Simulation summary

PBE+D3(BJ) run on 2H-tungsten diselenide, +4.5% biaxial strain in the (0001) plane, other dimensions held finished: energy relative to the unstrained cell = 53.72 meV/atom, mean in-plane stress, positive in tension = 8.903 GPa
DFT-LDA run on ordered Sn₀.₅Ge₀.₅Se₀.₅Te₀.₅ (R3m) (remark: without LO-TO splitting) finished: highest zone-center phonon frequency = 173 cm-1
optB88-vdW run on NiFePBr, sheet, +1.6% uniaxial strain in its plane, at right angles to a shortest lattice vector, other dimensions held finished: density of states within about 0.2 eV of the Fermi level = 0.630 states/eV per atom
HSEsol run on Rb2MnF6 (Fm-3m), +1.6% biaxial strain in the (111) plane finished: net magnetic moment = 0.33 μB/atom
DFT (PBE) run on ordered Ge₀.₂₅Si₀.₇₅ (C2/m), +1.5% uniaxial strain along [100] finished: calculated smallest direct gap = 0.779 eV
DFT (PBE) run on PbBi₂Te₄ (I-4m2) (remark: without LO-TO splitting) finished: highest zone-center phonon frequency = 101 cm-1
DFT (PBE) run on MnFeNi₂ (P4/mmm), -3% biaxial strain in the (001) plane, other dimensions held finished: calculated band gap = 0.00 eV
DFT (PBEsol) run on cubic LAO (Pm-3m) finished: lattice constant a = 3.771 Å, density = 6.622 g/cm³, mean distance to the nearest neighbour = 2.042 Å, shortest distance from Al to another atom = 1.886 Å; vs lab value: a = 3.792 Å (cubic, cubic cell); LaAlO3 (perovskite, R-3c): density 6.532 g/cm³ (from unit-cell volume)
r2SCAN+D3(BJ) run on InAl₃N₃As (P3m1), on the lattice of InGa3N3As (remark: doubtful: the k-mesh, or the interpolation on it, may be too coarse) finished: density of states within about 0.2 eV of the Fermi level = 0.112 states/eV per atom
rev-vdW-DF2 run on YSc₂AlN₄ (Cm), Cm order with 46% unlike pairs (remark: doubtful: it includes the strain energy of another functional's geometry) finished: energy relative to the Cm order with 54% unlike pairs = 24.93 meV/atom
RPBE run on SnPt₃S₂Se₆, sheet, +0.8% uniaxial strain along a shortest lattice vector finished: ionization energy = 5.40 eV
DFT-LDA run on MgSnSeTe (P-6m2) finished: volume = 34.6 Å³/atom
r2SCAN meta-GGA run on W3Al5 (Pmmm), on the lattice of Ta3Al5 finished: density of states within about 0.2 eV of the Fermi level = 0.658 states/eV per atom
DFT (PBEsol) run on perovskite sodium magnesium fluoride (Pnma) finished: longest distance from Na to its first shell of neighbours = 2.699 Å
DFT (PBEsol) run on Fe₃Ni₃Si₂ (Pmmm), +2% biaxial strain in the (100) plane, other dimensions held finished: net magnetic moment = 0.82 μB/atom
DFT (PBE) run on rock-salt AgCl (Fm-3m), at 4 GPa finished: hole mass (harmonic mean over directions) = 0.641 m_e
DFT (PBE) run on Mo₅B₆ (Cmmm), +3% biaxial strain in the (001) plane (remark: doubtful: the average over energy may be far from the value at the Fermi level itself, and can even change the other way) finished: density of states within about 0.4 eV of the Fermi level = 0.409 states/eV per atom
DFT (PBEsol) run on ordered Ta₀.₅Nb₀.₅C (Cm), +1% uniaxial strain along [001], other dimensions held finished: density of states within about 0.4 eV of the Fermi level = 0.340 states/eV per atom, energy relative to the unstrained cell = 2.028 meV/atom, uniaxial stress, positive in tension = 5.878 GPa
DFT (PBEsol) run on fergusonite lanthanum niobate finished: volume = 13.6 Å³/atom; vs lab value: volume 13.95 Å³/atom (diffraction)
SevenNet-l3i5 (machine-learned potential) run on Ru₅NiGe₃Si₃ (Imm2) finished: shear modulus (Hill average) = 23.21 GPa, Young's modulus (Hill average) = 67.48 GPa, Poisson's ratio (Hill average) = 0.454, longitudinal speed of sound in a polycrystal = 5.484 km/s, transverse speed of sound in a polycrystal = 1.598 km/s, elastic Debye temperature = 229.6 K
DFT-LDA run on ordered Si₀.₇₅Sn₀.₂₅ (P-4m2), +1.6% biaxial strain in the (001) plane (remark: without LO-TO splitting) finished: highest zone-center phonon frequency = 445 cm-1
DFT (PBEsol) run on GaAl₂N₃ (P6₃mc) finished: static dielectric constant = 9.2
DFT (PBE) run on 21R-silicon carbide, +1.5% uniaxial strain along [0001], other dimensions held finished: calculated smallest direct gap = 2.951 eV; vs lab value: unstrained SiC (3C, F-43m): smallest direct gap 6.0 eV (298 K)
DFT (PBE) run on Mn₂AuIn (P4/mmm), -1% biaxial strain in the (110) plane finished: lattice constant a = 3.410 Å, lattice constant c = 5.861 Å, density = 10.28 g/cm³, mean distance to the nearest neighbour = 2.756 Å, shortest distance from In to its first shell of neighbours = 2.866 Å, longest distance from In to its first shell of neighbours = 2.931 Å